DFT results

compound & symmetry & method & V/N [Å^3/atom] & measured \\
\hline
ThS & Fm-3m & revTPSS & 23.1 & volume = 22.80 Å³/atom (diffraction) \\
bcc metallic lithium & - & DFT-LDA & 19.0 & volume = 21.61 Å³/atom (293 K, diffraction) \\